Computed values

compound  space group  case  method  remark  result  measured
Mn<sub>2</sub>Sb  P4/nmm, #129  (100) surface, 3.9 Å slab  r2SCAN meta-GGA  not the ground state  DOS within ~0.2 eV of E<sub>F</sub> 0.538 states/eV per atom; spin polarisation in the vicinity of the Fermi level -23.35 %; maximum local spin moment 3.776 Bohr magnetons  -
α-PtO<sub>2</sub>  P-3m1, #164  2D sheet, thickness of 5 layers  PBE+D3(BJ)  -  average nearest-neighbor distance ⟨d<sub>NN</sub>⟩ 2.045 Å; geometric thickness (center to center of the outermost atoms) 18.70 Å; average spacing between adjacent layers 4.200 Å  -
ordered Zr<sub>0.5</sub>Ti<sub>0.5</sub>Cu  P4/mmm, #123  (110) surface, 4.4 Å slab  GGA-PBE  -  total magnetic moment per atom 0.38 μB per atom  -
CoNiSi<sub>4</sub>  C2/m, #12  (100) surface, 6.2 Å slab  DFT-LDA  -  vacuum work function 5.13 eV  -
WN  P6<sub>3</sub>mc, #186  -  GGA-PBEsol  -  DOS within ~0.4 eV of E<sub>F</sub> 0.665 states/eV per atom  -
monoclinic ZrO<sub>2</sub>  P2<sub>1</sub>/c, #14  -  RPBE  doubtful: it includes the strain energy of another functional's geometry  ΔE<sub>f</sub> -3.30 eV atom⁻¹  formation enthalpy -1100.6 kJ/mol (baddeleyite, 298 K)
HfSnSe<sub>3</sub>Te  Cm, #8  2D sheet, thickness of 2 layers  DFT-LDA  -  DOS within ~0.2 eV of E<sub>F</sub> 0.228 states/eV per atom  -
ordered Sn<sub>0.375</sub>Ge<sub>0.625</sub>  P3m1, #156  neutral v<sub>Sn</sub> (site 2 of 3), Sn-rich environment, 32 atoms per supercell  GGA-PBEsol  doubtful  defect formation enthalpy ΔH<sub>f</sub> 2.18 eV  -
Ag3As  P63cm  neutral Ag vacancy (site 3 of 4), 24-atom cell  r2SCAN meta-GGA  -  DOS within ~0.4 eV of E<sub>F</sub> 0.182 states/eV per atom  -
rocksalt LaAs  Fm-3m, #225  (001) surface, 12.4 Å slab  GGA-PBE  -  surface energy σ 0.56 J/m2  -
stishovite (SiO<sub>2</sub>)  P4<sub>2</sub>/mnm, #136  (001) surface, 4.0 Å slab  GGA-PBEsol  -  average nearest-neighbor distance ⟨d<sub>NN</sub>⟩ 1.668 Å; slab thickness d between the centres of the outermost atoms 2.961 Å; minimum interatomic distance 1.642 Å  -
Hf<sub>3</sub>Ge<sub>2</sub>  P4/mbm, #127  (100) surface, 14.2 Å slab  PET-OMat-S (machine-learned potential)  -  surface energy σ 2.08 J/m2  -
MnRh  Pm-3m, #221  (110) surface, 4.2 Å slab  GGA-PBEsol  -  surface energy σ 2.24 J/m2  -
Y<sub>2</sub>CH<sub>2</sub>  P-3m1, #164  N<sub>C</sub>, 1/6 substitution  GGA-PBEsol  -  ΔE<sub>sub</sub> -3.33 eV  -
TiNbCu<sub>2</sub>  P4mm, #99  -  r2SCAN meta-GGA  -  average volume per atom 14.6 Å³ per atom  -
L12 FeNi<sub>3</sub>  Pm-3m, #221  -  GGA-PBEsol  -  average volume per atom 10.6 Å³ per atom  volume 11.14 Å³/atom (diffraction)
SrBiSbO<sub>6</sub>  P312, #149  -  MACE-MPA-0 (machine-learned potential)  -  bulk modulus B 77 GPa  -
W4Te3SSe4  Pm  -  PET-OMAD-S (machine-learned potential)  doubtful: it includes the strain energy of another functional's geometry  ΔE<sub>f</sub> -0.41 eV atom⁻¹  -
Ni2GeSi  Pmn21  (010) surface, 10.5 Å film  DFT-LDA  -  DOS within ~0.2 eV of E<sub>F</sub> 0.429 states/eV per atom  -
YCI  C2/m  sheet, 2 layers  PBE+D3(BJ)  -  vacuum work function 4.36 eV  -
MgInAlO4  R3m  neutral Mg vacancy, 28-atom cell, from the pure elements  GGA-PBEsol  -  defect formation enthalpy ΔH<sub>f</sub> 9.12 eV  -
Pb3CdSeSTe2  P1  -  PET-OMAD-S (machine-learned potential)  -  average volume per atom 28.5 Å³ per atom  -
CaPbTe2  -  (11-20) film, about 9 Å thick ({110} on the underlying cubic axes)  HSE06@PBE  -  IP 4.94 eV  -
BiSb3Se4Te2  Pm  -  SevenNet-l3i5+D3(BJ) (machine-learned potential)  -  bulk modulus B 37 GPa  -